We ran TPSS on a Pd substitutional on Hf (Pd_Hf) in anatase HfO2 [I41/amd, tetragonal] (-0.5% (001) epitaxial strain, dopant fraction 1/10) and found that its calculated max. energy gap near EF is 2.151 eV and its calculated gap between the highest occupied and lowest unoccupied levels is 1.987 eV. In experiments on undoped HfO2 (phase not stated), the band gap is 5.8 eV.
We ran r²SCAN on a N substitutional on O (N_O) (next to 1 Mg and 4 Zn) in trigonal Mg2ZnO3 [P-3m1, trigonal] (with 4.17% nitrogen) and found that its calculated max. energy gap near EF is 1.689 eV and its calculated gap between the highest occupied and lowest unoccupied levels is 0.514 eV.
We ran HSE06@PBE on P substituting for O (site 1 of 4) in SnSiO4 [P21] (1 in 16) and found that its calculated max. energy gap near EF is 2.414 eV, its calculated gap between the highest occupied and lowest unoccupied levels is 2.414 eV, its net μ_spin per cell is 1 μ_B and its largest single-site spin moment (m_max) is 0.326 μ_B.
We ran PBE on a neutral missing Co atom (v_Co) in orthorhombic MgCoO2 [Pmn21, orthorhombic] (32-atom host supercell) (remark: not the ground state) and found that its calculated max. energy gap near EF is 0.276 eV and its calculated gap between the highest occupied and lowest unoccupied levels is 0.000 eV.
We ran HSE06 on a N substitutional on O (N_O) (next to 1 Sb and 1 Ta) in tetragonal K2TaSbO6 [P4/mmm, tetragonal] (with 8.33% nitrogen) (remark: doubtful) and found that its calculated max. energy gap near EF is 0.952 eV.
When a Cl substitutional on O (Cl_O) (site 1 of 6) in monoclinic Ba3Sr3P4O16 [C2/m, monoclinic] (1 out of 16) is calculated with PBE, the calculated max. energy gap near EF is 1.872 eV and the calculated gap between the highest occupied and lowest unoccupied levels is 1.092 eV.
When a neutral W-on-Mo antisite (site 1 of 2) in W2Mo2S5Se3 [P3m1] (36-atom cell) is calculated with HSE06@PBE, the calculated max. energy gap near EF is 0.950 eV and the calculated gap between the highest occupied and lowest unoccupied levels is 0.950 eV.
We ran HSE06 on a Cu substitutional on Mg (Cu_Mg) (site 2 of 3) in monoclinic Mg5ZnO6 [C2/m, monoclinic] (with 20% copper) (remark: doubtful) and found that its calculated max. energy gap near EF is 2.572 eV.
When an In substitutional on Cd (In_Cd) in rhombohedral CdAl2SO3 [R-3m, rhombohedral] (1 out of 4) is calculated with LDA, the calculated max. energy gap near EF is 0.973 eV and the calculated gap between the highest occupied and lowest unoccupied levels is 0.000 eV.
When an As substitutional on S (As_S) in a sheet of SnS2 (1 out of 24) is calculated with PBE, the calculated max. energy gap near EF is 1.053 eV and the calculated gap between the highest occupied and lowest unoccupied levels is 0.000 eV.
When an Al substitutional on Zn (Al_Zn) (site 3 of 4) in orthorhombic MgZn7O8 [Amm2, orthorhombic] (1 out of 14) is calculated with revPBE, the calculated max. energy gap near EF is 1.260 eV and the calculated gap between the highest occupied and lowest unoccupied levels is 0.000 eV.
We ran PBE0@PBE on a neutral missing Se atom (v_Se) (next to 1 Mg and 3 Zn) in trigonal MgZnSe2 [P3m1, trigonal] (36-atom host supercell) and found that its calculated max. energy gap near EF is 2.974 eV and its calculated gap between the highest occupied and lowest unoccupied levels is 2.974 eV.
We ran HSE06@PBE on LaAlO3 [Imma] and found that its calculated max. energy gap near EF is 5.597 eV and its calculated gap between the highest occupied and lowest unoccupied levels is 5.597 eV. As measured, LaAlO3 (perovskite) has a band gap of 5.6 eV (d-state bandgap).
When trigonal InGa3Al2Sb6 [P3m1, trigonal] is calculated with r²SCAN+D3(BJ), the calculated max. energy gap near EF is 0.250 eV and the calculated gap between the highest occupied and lowest unoccupied levels is 0.250 eV.
We ran PBE+D3(BJ) on a neutral Se vacancy (next to 3 Mo) in MoWSe4 [P-6m2] (24-atom cell) and found that its calculated max. energy gap near EF is 0.218 eV and its calculated gap between the highest occupied and lowest unoccupied levels is 0.218 eV. Measurements on Mo0.5W0.5Se2 (monolayer, P63/mmc) find an optical gap of 1.57 eV (monolayer, 300 K, photoluminescence).
We ran PBE0 on Mg3Zn3S5Se [P3m1] and found that its calculated max. energy gap near EF is 3.709 eV and its calculated gap between the highest occupied and lowest unoccupied levels is 3.709 eV.
When monoclinic SnSi5Ge6 [Pm, monoclinic] is calculated with GFN1-xTB (tight binding), the calculated max. energy gap near EF is 0.294 eV and the calculated gap between the highest occupied and lowest unoccupied levels is 0.294 eV.
When a neutral missing O atom (v_O) (next to 1 Pd) in orthorhombic Sr2PdO3 [Immm, orthorhombic] (+3.6% biaxial strain in the (001) plane, 30-atom supercell) is calculated with HSE06@PBE, the calculated max. energy gap near EF is 0.617 eV and the calculated gap between the highest occupied and lowest unoccupied levels is 0.540 eV.
When monoclinic Si3Ge3N8 [Cc, monoclinic] is calculated with HSE06, the calculated max. energy gap near EF is 5.016 eV and the calculated gap between the highest occupied and lowest unoccupied levels is 5.016 eV.
We ran HSE06@PBE on a N substitutional on O (N_O) (site 2 of 2) in orthorhombic GeSiO4 [C2221, orthorhombic] (with 6.25% nitrogen) (remark: doubtful) and found that its calculated max. energy gap near EF is 3.004 eV.
We ran r²SCAN on a neutral missing Al atom (v_Al) in tetragonal AlGaN2 [P-4m2, tetragonal] (32-atom host supercell) (remark: doubtful: the cell, or its vacuum, may be too small for this result) and found that its calculated max. energy gap near EF is 1.320 eV and its calculated gap between the highest occupied and lowest unoccupied levels is 0.733 eV.
We ran HSE06@PBE on a sheet of W2S3Se and found that its calculated max. energy gap near EF is 2.456 eV and its calculated gap between the highest occupied and lowest unoccupied levels is 2.456 eV.
When rhombohedral GaAlO3 [R3c, rhombohedral] is calculated with HSE06@PBE, the calculated max. energy gap near EF is 5.686 eV and the calculated gap between the highest occupied and lowest unoccupied levels is 5.686 eV. In experiments on GaAlO3 (alloy, R-3c), the band gap is 6.45 eV (film, XPS energy-loss onset).
When a Bi substitutional on As (Bi_As) (next to 1 Al and 3 Ga) in monoclinic Ga2AlAs3 [Cm, monoclinic] (-1% (001) epitaxial strain, dopant fraction 1/15) is calculated with AM05, the calculated max. energy gap near EF is 0.712 eV and the calculated gap between the highest occupied and lowest unoccupied levels is 0.712 eV.